DFT results

According to PBE0@PBE, TaNbO$_{5}$ [#11] has a computed smallest direct gap of 4.662 eV.
At the DFT (PBE) level, TmYFe$_{4}$Ge$_{4}$ [#123] shows a volume of 16 Å³/atom.
According to PBE+D3(BJ), WReSe$_{4}$ [#187] has a net moment of 0.0 μB/atom.
At the DFT (PBE) level, PbMnTe$_{2}$ [#12] shows a volume of 29 Å³/atom.
At the revTPSS level, a sheet of W3MoS7Te (+2.4% biaxial strain in its plane) (remark: doubtful) shows an electron affinity of 4.1 eV.
According to DFT (PBEsol), TiPd2Hg [Fm-3m] (remark: without LO-TO splitting) has a top optical phonon of 178 cm-1.
According to DFT (PBEsol), La$_{2}$Lu$_{2}$N$_{3}$F$_{3}$ [#6] (under biaxial strain of -1% in the (001) plane) has a mean electron mass of 0.73 m_e.
According to DFT (PBEsol), GaAlB$_{2}$N$_{4}$ [#156] (at 8 gigapascals) has a density of states within about 0.2 eV of the Fermi level of 0.366 states/eV per atom.
According to DFT (PBE), ScCd$_{3}$Ag$_{4}$ [#229] has a volume of 20 Å³/atom.
At the PET-MAD-S 1.6 (machine-learned potential) level, ordered Si$_{0.375}$Ge$_{0.625}$ [#6] (under biaxial strain of -1% in the (010) plane) shows a volume of 21 Å³/atom.
According to PBE+D3, GaAl3N4 [P-43m] has a hole mass (harmonic mean over directions) of 0.634 m_e.
At the r2SCAN meta-GGA level, TaWCo$_{6}$ [#187] (remark: doubtful: it includes the strain energy of another functional's geometry) shows an energy of formation of 0.0 eV/atom.
According to MS2, AlB$_{3}$P$_{4}$ [#215] (+4.5% [111] uniaxial strain) has a computed band gap of 1.0 eV.
At the r2SCAN+D3(BJ)+SOC level, trigonal Al4TeSeS2 [P3m1] shows a mean electron mass of 0.72 m_e.
According to r2SCAN meta-GGA, CrTaC$_{2}$ [#123] has a net moment of 0.6 μB/atom.
At the GW (G0W0@PBE) level, YSc$_{2}$InN$_{4}$ [#119] (-3% [110] uniaxial strain) shows a computed smallest direct gap of 1.377 eV.
According to DFT (PBE), Sc$_{2}$MgCdAl$_{2}$O$_{8}$ [#6] (lattice fixed to that of Sc$_{2}$MgCdGa$_{2}$O$_{8}$) has a hole mass (harmonic mean over directions) of 1.684 m_e.
At the WC level, Ba$_{2}$GaTaO$_{6}$ [#123] shows a mean electron mass of 0.42 m_e.
According to DFT (PBE), ordered ZrS$_{0.5}$Se$_{1.5}$ [#5] (lattice fixed to that of Sn$_{2}$SSe$_{3}$) has a mean electron mass of 1.10 m_e.
According to r2SCAN meta-GGA, TaNb$_{2}$C$_{3}$ [#8] has a density of states within about 0.2 eV of the Fermi level of 0.779 states/eV per atom.
At the DFT (PBEsol) level, LiCu4PAs2 [P4/mmm] (at 12 GPa) shows a change in volume of -17.77 %.
At the DFT-LDA level, Hf3ZrO8 [P-4m2] (+2.4% biaxial strain in the (001) plane) shows an energy relative to the unstrained cell of 23.33 meV/atom and a mean in-plane stress, positive in tension of 14.12 GPa.
According to SCAN, PdPt$_{3}$Ni$_{4}$Si$_{8}$ [#6] has a density of states within about 0.4 eV of the Fermi level of 0.267 states/eV per atom.
According to DFT (PBEsol), ordered Ge$_{0.2}$Si$_{0.8}$C [#82] has a hole mass (harmonic mean over directions) of 0.468 m_e, a shear modulus (Hill average) of 179.4 GPa, a Young's modulus (Hill average) of 420.7 GPa, an elastic constant C11 of 416.6 GPa and an elastic constant C12 of 92.81 GPa.
According to optB88-vdW, GaAl2B2N5 [R3m] has a hole mass (harmonic mean over directions) of 0.664 m_e.
According to DFT (PBE), PtPdSi$_{2}$ [#31] (under biaxial strain of -1% in the (001) plane) has a density of states within about 0.2 eV of the Fermi level of 0.246 states/eV per atom, an energy relative to the unstrained cell of 2.302 meV/atom and a mean in-plane stress, positive in tension of -2.475 GPa.
In experiments on Mo2S3Se (alloy, P63/mmc), the optical gap is 1.79 eV (1 layer, photoluminescence). At the GW (G0W0@PBE) level, Mo2S3Se [P3m1] (+1% uniaxial strain along [11-20], other dimensions held) shows a computed band gap of 1.1 eV.
At the HSE06@PBE level, 1T-HfS$_{2}$ (under biaxial strain of +1.6% in the (0001) plane) shows a computed smallest direct gap of 2.828 eV.
According to vdW-DF, Li$_{2}$VNbO$_{6}$ [#225] (remark: doubtful) has a mean electron mass of 0.40 m_e.
According to r2SCAN meta-GGA, In$_{6}$PAs$_{2}$Sb$_{3}$ [#8] has a shortest distance from In to its first shell of neighbours of 2.645 Å and a longest distance from In to its first shell of neighbours of 3.227 Å.
According to MACE-MPA-0 (machine-learned potential), MgCoO2 [Cm] has a volume of 12 Å³/atom.
Experiment gives ZrNi2 (Fd-3m) at ambient pressure a volume of 13.84 Å³/atom (diffraction). According to DFT (PBEsol), ZrNi2 [Fd-3m] (at 6 GPa) has a volume of 13 Å³/atom.